| Crystal | Case | observed | Theory | Remark | ω_max(Γ) [cm⁻¹] |
|---|---|---|---|---|---|
| CuAu-ordered CuInS2 | +1% (001) biaxial strain | unstrained CuInS2 (I-42d): highest zone-centre phonon 328 cm⁻¹ (infrared spectroscopy) | DFT (PBEsol) | without LO-TO splitting | 300 |
| BC8 Si | +1.5% uniaxial deformation along [001] | unstrained Si (Fd-3m): highest zone-centre phonon 520 cm⁻¹ (Raman scattering) | r2SCAN meta-GGA | without LO-TO splitting | 458 |